Calculations on Cu₂GeTe₃ (Imm2) with DFT (r2SCAN) yield a formation energy of -0.11 eV/atom. Experimentally, Cu2GeTe3 (phase not stated) has a formation enthalpy of -92 kJ/mol (298 K, EMF).
With r²SCAN+rVV10, we obtain for Pm₆ZnS₄ (Cmcm) a volume of 25.0 Å³/atom.
Calculations on the (10-14) surface of corundum-type In2O3 (R-3c) with r²SCAN+rVV10 yield a surface energy of 1.72 J/m2.
With DFT (r2SCAN), we obtain for the (3 1 1) surface plane of LaYAl₄ (F4̄3m) a surface energy of 1.22 J/m2.
Calculations on ScHf₂N₂ (Immm) with DFT (r2SCAN) yield a formation energy of -1.61 eV/atom.
Calculations on ordered HgSe₀.₂₅S₀.₇₅ (Pmn2₁) with HSEsol yield a formation energy of -0.28 eV/atom.
With hybrid DFT (HSE06), we obtain for PbLa₂Te₄ (I4̄2d) a static dielectric constant of 57.5.
Calculations on LuWO₄ (P2/c) (temperature: 300) with hybrid DFT (HSE06) (remark: without scattering by spins, k-mesh untested) yield a lattice thermal conductivity in its best direction at 300 K by the Boltzmann equation in HSE06 of 6.95 W/(m K), a mean lattice thermal conductivity with one isotope of each element at 300 K by the Boltzmann equation in HSE06 of 5.72 W/(m K), a lattice thermal conductivity along a at 300 K by the Boltzmann equation in HSE06 of 6.52 W/(m K), a lattice thermal conductivity along b at 300 K by the Boltzmann equation in HSE06 of 3.69 W/(m K) and a lattice thermal conductivity along c at 300 K by the Boltzmann equation in HSE06 of 6.89 W/(m K).
With hybrid DFT (HSE06), we obtain for Lu2CdSe4 (Fd-3m) a theoretical least direct gap of 1.52 eV and a theoretical band gap with spin-orbit coupling of 1.36 eV.
Calculations on La₆MoO₁₂ (R3̄) with r²SCAN+rVV10 yield a magnetic moment of 0.00 μB/atom.
Calculations on the (0 0 1) surface plane of Tb₅SnTe₅ (C2/m) with r²SCAN+rVV10 yield a surface energy of 0.74 J/m2.
With r²SCANh, we obtain for hexagonal Dy(OH)₃ (remark: 4f moments left out) a magnetic moment of 0.00 μB/atom. Experiment gives Dy(OH)3 (P63/m) a net moment of 1.37 μB/atom (along c, by magnetisation measurements, on a single crystal).
With optB86b-vdW, we obtain for Sb₂Se (P3̄m1) a magnetic moment of 0.00 μB/atom.
With hybrid DFT (HSE06), we obtain for Zn₂SiO₄ (Pnma) a theoretical least direct gap of 4.67 eV. When Zn2SiO4 (willemite, R-3) is measured, the band gap is 5.4 eV.
With G0W0 from r²SCAN (with r²SCAN's spin-orbit coupling added), we obtain for AgCdGaTe₃ (Cm) a theoretical least direct gap by G0W0 with spin-orbit coupling of 0.73 eV and a theoretical excess of the least direct gap over the band gap by G0W0 with spin-orbit coupling of 0.00 eV.
Calculations on Ti₈N₇ (Fm3̄m) with Meep, on r²SCAN yield a wire-grid extinction ratio at 365 nm of 11.5 dB and a wire-grid transmittance at 365 nm of 60 %.
Calculations on HgTiS₂ (R3̄m) with r²SCAN+rVV10 yield a formation energy of -1.11 eV/atom.
With hybrid DFT (HSE06), we obtain for SrGaAsO (P6₃mc) (temperature: 300) a lattice thermal conductivity along c at 300 K by the Boltzmann equation in HSE06 of 4.51 W/(m K).
With r²SCAN+U, we obtain for ZnV2O6 (Pbcn) a bulk modulus of 162 GPa. In the lab, ZnV2O6 (monoclinic ambient phase, C2/m) shows a bulk modulus of 129 GPa (300 K, high-pressure synchrotron powder XRD).
With r²SCAN+rVV10, we obtain for BiAsO4 (P21/c) a density of 7.26 g/cm³, an energy above competing phases of 9 meV/atom and a cohesive energy of 4.33 eV/atom. Experimentally, it has a density of 7.14 g/cm³ (monoclinic, 298 K).
Calculations on monoclinic Cu2SiS3 (Cc) with DD-RSH-CAM with spin-orbit coupling yield a theoretical excess of the least direct gap over the band gap by DD-RSH-CAM of 0.00 eV.
With phonons alone in r²SCAN, at 300 K, we obtain for TiVGaN (P-3m1) a mean free path of electrons at 300 K in r2SCAN, with any correction for spin-orbit coupling of 6.2 nm and a phonon-limited resistivity at 300 K in r2SCAN, with any correction for spin-orbit coupling of 26.58 μΩ cm.
Calculations on ScCrMn (Amm2) with DFT (r2SCAN) yield a theoretical band gap of 0.00 eV.
Calculations on ordered CdSe₀.₂S₀.₈ (I4̄) with DFT (r2SCAN) yield a bulk modulus of 59 GPa.